Computed values

Formula, Symmetry, System, Functional, Remark, Result, experiment
cobaltous iodide, -, "nanosheet, in the unit cell of FeI₂", r²SCAN, doubtful, electron affinity χ 4.96 eV, -
W4S3Se2Te3, Pm, +3% biaxial strain in the (001) plane, optB88-vdW, -, calculated band gap 0.00 eV, -
CoSb₂Te₄, -, nanosheet, GGA-PBE, -, work function Φ 4.08 eV, -
Au3Cu, Pm-3m, +1.5% biaxial strain in the (001) plane, r²SCAN, -, mean atomic volume 16.3 A^3/atom, unstrained Au3Cu (Pm-3m): volume = 15.76 Å³/atom (diffraction)